Simulation summary

| Crystal | Symmetry | Case | observed | Theory | Remark | Calculated band gap [eV] |
|---|---|---|---|---|---|---|
| ordered In₀.₂₅Al₀.₇₅ | P6̄m2 | with the lattice vectors of CdAl₃ | - | PBEsol | - | 0.00 |
| Al2AsSb | P-4m2 | +2% biaxial strain in the (001) plane, other dimensions held | - | GW (G₀W₀@PBE) | - | 0.99 |
| Be4 Cd1 S3 Se2 | R3m | - | - | PBEsol | - | 2.06 |
| B2 Co3 Ni1 | Fmm2 | [010] axis strained by +1.5%, remaining dimensions unchanged | - | vdW-DF-cx | - | 0.00 |
| anti-K2NiF4-type Ca₄Sb₂O | - | (001) biaxial strain, ε_∥ = +1.6%, ε_⊥ = 0 | - | GLLB-SC | - | 2.10 |
| Ru1 S4 Si1 | Cmmm | - | - | PBEsol | - | 0.00 |
| elpasolite Cs₂NaInF₆ | - | - | - | HSE06@PBE | - | 7.48 |
| B1 strontium monosulfide | - | - | band gap 4.1 eV | GW (G₀W₀@PBE) | - | 4.01 |
| Mo1 S1 Se1 | P6̄m2 | ε_biax = -2.4% in the (0001) plane | Mo1 S1 Se1 (Janus 1H monolayer, P3m1): optical gap 1.75 eV (monolayer, 77 K, photoluminescence) | GFN1-xTB (tight binding) | doubtful: it relaxed to a cell whose proportions differ from the given one's by over 8% | 0.83 |
| Ga3 N8 V3 | Pm | +3% [001] uniaxial strain | - | HSE06 | - | 1.51 |
| O8 Si1 Sn2 Ti1 | P1̄ | - | - | BLYP | - | 1.93 |
| ordered Ge₀.₂₅Si₀.₇₅ | P2/m | ε_biax = -2.4% in the (100) plane | - | mBJ | - | 0.81 |